DFT results

| crystal | space group | system | method | remark | highest phonon wavenumber at q = 0 (without LO–TO splitting) [cm^-1] | experiment |
|---|---|---|---|---|---|---|
| Sn2CGe | P63mc | - | LDA | without LO-TO splitting | 551 | - |
| AlN | F-43m | +1.2% shear strain between [001] and [110] | LDA | without LO-TO splitting | 669 | AlN (F-43m): highest zone-centre phonon = 646 cm⁻¹ (film, infrared spectroscopic ellipsometry) |
| Al5 As3 P2 | I-4m2, #119 | - | MACE-MPA-0 (machine-learned potential) | without LO-TO splitting | 416 | - |
| PdSnIn2 | Cmmm | - | GGA-PBEsol | without LO-TO splitting | 181 | - |
| MgZr3O | Pm-3m | - | r²SCAN | without LO-TO splitting | 457 | - |
| Co3 Cu1 | P4/mmm, #123 | - | HSE | doubtful: the run may have ended in a false, metastable or unconverged electronic or spin state; without LO-TO splitting | 284 | - |
| Au1 Ba2 P1 | Fm-3m, #225 | (111) biaxial strain, ε = -1.5% | r²SCAN | without LO-TO splitting | 152 | - |
| Hf2Ir | I4/mcm | - | r²SCAN | without LO-TO splitting | 195 | - |
| SrMgAuSi2 | I-4m2 | - | GGA-PBEsol | without LO-TO splitting | 411 | - |
| Al7 As1 N2 P4 | R3m, #160 | lattice parameters set to Ga7N2P4As values | PET-OMat-S (machine-learned potential) | without LO-TO splitting | 683 | - |
| Li2 Se3 Si1 | Cc, #9 | - | SevenNet-l3i5 (machine-learned potential) | without LO-TO splitting | 461 | - |
| Cu1 Sb3 Ta2 | P-4m2, #115 | lattice parameters set to CuZr2Sb3 values | HSE | without LO-TO splitting | 158 | - |
| pyrochlore Ca2Ta2O7 | - | under 5 GPa pressure | r²SCAN | without LO-TO splitting | 938 | - |
| Ag1 In2 Zn1 | P4mm, #99 | - | GGA-PBEsol | without LO-TO splitting | 143 | - |
| RhAlI6 | C2 | - | r²SCAN+D3(BJ) | without LO-TO splitting | 259 | - |
| LaPdSn | P-62m | +4.5% uniaxial strain along [11-20], other dimensions held | r²SCAN | without LO-TO splitting | 155 | - |
| Cr1 F6 Rb1 | R-3, #148 | (0001) biaxial strain, ε = -3.6% | HSEsol | without LO-TO splitting | 703 | - |
| 2H-WS2 | - | +3.38% shear deformation between [11-20] and [0001] | r²SCAN+D3(BJ) | without LO-TO splitting | 445 | unstrained WS2 (P63/mmc): highest zone-centre phonon = 438.3 cm⁻¹ (powder, 300 K, infrared reflectance) |
| Mg2 O4 Si1 | I-42d, #122 | - | r²SCAN | without LO-TO splitting | 946 | Mg2 O4 Si1 (spinel, Fd-3m): highest zone-centre phonon = 837 cm⁻¹ (powder, micro-Raman) |
| Cs2AgTaSe4 | Fddd | +2% uniaxial strain along [010], other dimensions held | r²SCAN | without LO-TO splitting | 281 | - |
| I1 N1 Th1 | P4/nmm, #129 | - | rVV10 | without LO-TO splitting | 541 | - |
| SrIn2O4 | Pnma | -1% biaxial strain in the (010) plane | r²SCAN | without LO-TO splitting | 615 | - |
| 4H-ZnS | - | +2% strain along [11-20], no Poisson relaxation | GGA-PBEsol | without LO-TO splitting | 330 | unstrained ZnS (F-43m): highest zone-centre phonon = 277.5 cm⁻¹ (16 K, Raman scattering) |
| Ag2 Mg1 Si2 Y1 | P-3m1, #164 | - | PET-OMat-S (machine-learned potential) | without LO-TO splitting | 275 | - |